compound  symmetry  case  method  result  measured
A-lanthanum oxide  -  P = 8 GPa  PBEsol  elastic constant C33 153.2 GPa; elastic constant C44 82.67 GPa; Hill-averaged Poisson ratio 0.340; longitudinal acoustic velocity (polycrystalline average) 5.642 km/s; aggregate shear-wave velocity V_S 2.779 km/s; elastic Debye temperature θ_D 376.2 K  La2O3 (P-3m1) at ambient pressure: Debye temperature = 433 K
wurtzite BP  P63mc  at 4 GPa  PBEsol  elastic constant C33 492.8 GPa; elastic constant C44 136.2 GPa; Hill-averaged Poisson ratio 0.150; longitudinal acoustic velocity (polycrystalline average) 11.54 km/s; aggregate shear-wave velocity V_S 7.405 km/s; elastic Debye temperature θ_D 1079 K  BP (F-43m) at ambient pressure: Poisson's ratio = 0.15 (polycrystal, derived from nanoindentation modulus and X-ray bulk modulus), Debye temperature = 985 K
CoAgAl3  P3m1, #156  -  r²SCAN  elastic constant C33 252.5 GPa; elastic constant C44 76.48 GPa; direction-averaged ω_p 4.606 eV; basal-plane Drude plasma energy ħω_p 5.038 eV; Drude ħω_p (c-axis component) 3.589 eV; ρ_0λ averaged over transport directions 16.70 10⁻¹⁶ Ω m²  -
TaGa3  I4/mmm  on the lattice of TaAl3  r²SCAN  elastic constant C33 283.0 GPa; elastic constant C44 82.08 GPa; Drude ħω_p (c-axis component) 2.232 eV; ρ_0λ averaged over transport directions 47.92 10⁻¹⁶ Ω m²; product of resistivity and electron mean free path along the c direction 41.09 10⁻¹⁶ Ω m²; Hill-averaged Poisson ratio 0.235  -
ordered Ta0.5Nb0.5Si2  P4/mmm, #123  -  PBEsol  elastic constant C33 419.9 GPa; elastic constant C44 191.6 GPa; direction-averaged ω_p 5.418 eV; basal-plane Drude plasma energy ħω_p 5.735 eV; ρ_0λ averaged over transport directions 12.95 10⁻¹⁶ Ω m²; basal-plane ρλ 11.93 10⁻¹⁶ Ω m²  -
Pb2ZnSTe2  P-3m1  -  LDA  elastic constant C33 85.86 GPa; elastic constant C44 24.80 GPa; Hill-averaged Poisson ratio 0.342; longitudinal acoustic velocity (polycrystalline average) 3.286 km/s; aggregate shear-wave velocity V_S 1.608 km/s; elastic Debye temperature θ_D 181.3 K  -
ordered W0.25Mo0.75N  P-6m2, #187  -  PBEsol  elastic constant C33 805.7 GPa; elastic constant C44 242.2 GPa; Hill-averaged Poisson ratio 0.243; longitudinal acoustic velocity (polycrystalline average) 7.952 km/s; aggregate shear-wave velocity V_S 4.633 km/s; elastic Debye temperature θ_D 713.5 K  -
TaWCo6  P-6m2, #187  -  r²SCAN  elastic constant C33 553.4 GPa; elastic constant C44 130.6 GPa; Hill-averaged Poisson ratio 0.282; longitudinal acoustic velocity (polycrystalline average) 6.135 km/s; aggregate shear-wave velocity V_S 3.378 km/s; elastic Debye temperature θ_D 497.8 K  -